| Formula | Space group | Method | Remark | Calculated electronic band gap [eV] | experiment |
|---|---|---|---|---|---|
| Y₂Ag₃SbSe₆ | #12 | HSE06 | - | 1.15 | - |
| NaBaNdSi3O9 | P212121 | r2SCAN | 4f levels left out | 5.60 | - |
| TcI₃Cl | #12 | r2SCAN+rVV10 | - | 0.72 | - |
| La₅YBi₆ | #12 | r2SCAN+rVV10 | - | 0.00 | - |
| BaSr₄Cu₂N₄ | #130 | HSE06 | - | 0.69 | - |
| C₇H₅ON | #2 | r2SCAN+rVV10 | - | 3.25 | - |
| NdYBr5 | P21/m | HSE06 | 4f levels left out | 0.89 | - |
| P₂S₇ | #2 | HSE06 | - | 2.73 | - |
| Lu₃PSe₂ | #164 | HSE06 | - | 0.00 | - |
| La₂AlGe₃ | #25 | r2SCAN | - | 0.00 | - |
| InTcI₆ | #12 | HSE06 | - | 1.52 | - |
| Ho3Cu3Sb4 | I-43d | HSE06 | 4f levels left out | 0.63 | - |
| Ba₅Sb₉ | #43 | r2SCAN+rVV10 | - | 0.00 | - |
| Rb2Li2HfSe4 | C2/m | HSE06 | - | 1.87 | - |
| Nb₅Cr₄Al | #123 | HSE06 | - | 0.00 | - |
| Li2CaNpBr8 | P-1 | HSE06 | - | 2.86 | - |
| C₁₆H₁₉NO₃S | #1 | HSE06 | - | 3.45 | - |
| NaCaTiCl6 | C2/c | HSE06 | - | 2.72 | - |
| Rb₃Li₂F₆ | #69 | HSE06 | - | 0.00 | - |
| NaBi(IO3)4 | Cc | r2SCAN+rVV10 | - | 3.51 | - |
| CuMg2F6 | Cmce | HSE06 | - | 5.46 | - |
| RbLi2Sb | Pmmn | r2SCAN+rVV10 | - | 1.22 | - |
| C₁₅H₇BBr₄F₂N₂ | #15 | HSE06 | - | 2.22 | - |
| Na2TmReN4 | Pmn21 | HSE06 | 4f levels left out | 3.69 | - |
| Sn₂As₂Se₅ | #164 | HSE06 | - | 0.32 | - |
| KNd(SO₄)₂ | #14 | HSE06 | 4f levels left out | 7.50 | - |
| C₂H₆BF₄N₅ | #2 | HSE06 | - | 5.70 | - |
| Rb2TlCdF6 | I4/m | r2SCAN | - | 0.00 | - |
| Ca2CrHfO6 | P21/c | HSE06 | - | 2.28 | - |
| Fe₂(TeO₃)₃ | #62 | HSE06 | - | 3.16 | - |
| YAg2IO6 | R-3 | HSE06 | - | 2.95 | - |
| Ag2MoO4 | Cm | HSE06 | - | 3.06 | Ag2MoO4 (Fd-3m): optical gap 3.38 eV (the highest of five samples, the lowest being 3.30 eV, at an unstated temperature, by diffuse reflectance, on a powder) |